Computed values

SiGe in P3m1, +3.6% uniaxial strain along [11-20] | SCAN | volume 21.8 Å³/atom
La₂SnN₂S₂ in P6̄m2, No. 187 | DFT (PBE) | volume 20.9 Å³/atom
NaSn2As2 in R-3m, +1% biaxial strain in the (0001) plane | PET-OMat-S (machine-learned potential) | volume 27.3 Å³/atom; vs experimental value: unstrained NaSn2As2 (R-3m): volume = 25.55 Å³/atom (diffraction)
PbZrO₃ in Amm2, No. 38, (100) in-plane biaxial strain of -1.5% | PET-MAD-S 1.6 (machine-learned potential) | volume 14.3 Å³/atom; vs experimental value: unstrained PbZrO3 (Amm2): volume = 14.36 Å³/atom (diffraction)
ordered AlP₀.₄As₀.₆ in R3m, No. 160, (0001) in-plane biaxial strain of +1% | r2SCAN meta-GGA | volume 22.2 Å³/atom
AgCuCr₂O₄ in C2/m, No. 12 | SevenNet-l3i5+D3(BJ) (machine-learned potential) | volume 11.7 Å³/atom
ordered Ca₀.₅Sr₀.₅TiO₃ in Pmm2, No. 25, (001) in-plane biaxial strain of -0.5% | PET-OMat-S (machine-learned potential) | volume 12.4 Å³/atom
halite (NaCl) | PBE+D3 | volume 22.7 Å³/atom; vs experimental value: volume = 22.43 Å³/atom (298 K, diffraction)
SnSi7C8 in P3m1, +1.6% biaxial strain in the (0001) plane | DFT (PBE) | volume 11.5 Å³/atom
ordered MgGe₀.₅Si₀.₅N₂ in Pc, No. 7 | DFT (PBEsol) | volume 11.2 Å³/atom
ScAlGaN₃ in C2/c, No. 15 | r2SCAN meta-GGA | volume 9.8 Å³/atom
HfSi₃C₂Ge₂ in P3m1, No. 156 | rev-vdW-DF2 | volume 15.5 Å³/atom